antifluorite Li₂Te by PW91 => calculated direct band gap 3.168 eV
Mn3Cu3ZnAl5 (space group P4mm) by DFT-PBEsol => formation enthalpy -0.21 eV atom⁻¹
zirconium sulfide (ZrS) (space group P6₃/mmc) by GFN1-xTB (tight binding) (remark: doubtful: it relaxed to a cell whose proportions differ from the given one's by over 8%) => V/N 19.9 Å³ per atom; vs experiment: ZrS (P4/nmm): volume = 19.88 Å³/atom (diffraction)
tetragonal WO₃ (space group P4/nmm), -3% biaxial strain in (001), no Poisson relaxation by SevenNet-0 (machine-learned potential) (remark: without LO-TO splitting) => highest optical phonon frequency at Γ 1110 cm-1
mercury zinc tin phosphide (HgZn₂Sn₃P₆) (space group P4̄m2), +3% biaxial strain in (001), no Poisson relaxation by DFT-HSE06 => calculated direct band gap 0.458 eV
ZrTiO4 (space group I-4m2), -0.8% biaxial strain in the (001) plane by DFT-PBE => strain energy E_s 1.373 meV/atom, mean biaxial stress (tension positive) -1.960 GPa
AlN (space group F-43m), +1.6% biaxial strain in the (001) plane by DFT-PBEsol => density ρ 3.203 g/cc, average nearest-neighbour interatomic distance 1.904 Å, shortest N nearest-neighbour distance 1.904 Å, longest N bond length in the first coordination shell 1.904 Å, (001) out-of-plane strain -1.844 %; vs experiment: unstrained AlN (phase not stated): density = 3.263 g/cm³ (ceramic, sintered with Y2O3 24 to 96 h at 1900 C, no grain boundary phase left, buoyancy in water)
HfZr₂CN₂ (space group P3m1), at 8 GPa by revTPSS => DOS at the Fermi level 0.302 states/eV per atom
LaSi₂NbO₈ (space group I4̄m2), +2.4% biaxial strain in (100), no Poisson relaxation by CHGNet 0.3.0+D3(BJ) (machine-learned potential) => strain energy E_s 19.52 meV/atom, mean biaxial stress (tension positive) 10.23 GPa
MnFe₆Pt intermetallic (space group Cmmm) by DFT-PBE => total magnetic moment per atom 2.17 Bohr magnetons per atom
hcp Ge (space group P6₃/mmc) by PBE+rVV10L (remark: without LO-TO splitting) => highest optical phonon frequency at Γ 126 cm-1; vs experiment: Ge (P63/mmc): highest zone-centre phonon = 299.4 cm⁻¹ (nanostructure, doped, polarised micro-Raman at room temperature)
NaCl-type CeS by DFT-PBE => ν_H 0.249, longitudinal sound speed in the polycrystalline material 5.006 km/s, transverse wave speed c_T in a polycrystalline solid 2.892 km/s, elastic Debye temperature θ_D 336.1 K
AgCuIn₄ intermetallic (space group I422), under uniaxial strain of +3% in the [001] direction by DFT-r2SCAN => lattice constant a 6.756 Å, c 5.542 Å, density ρ 8.280 g/cc, average nearest-neighbour interatomic distance 2.854 Å, shortest Cu nearest-neighbour distance 2.771 Å, longest Cu bond length in the first coordination shell 2.895 Å
AlB₅N₆ (space group P3m1) by HSE06@PBE => calculated bandgap 4.73 eV
MnPSe3 (space group R-3) by DFT (LDA) (remark: not the ground state) => total magnetic moment per atom 0.90 Bohr magnetons per atom
zirconium vanadium ruthenium silicide (ZrVRuSi₂) (space group I4̄m2) by SevenNet-0 (machine-learned potential) => bulk modulus K 180 GPa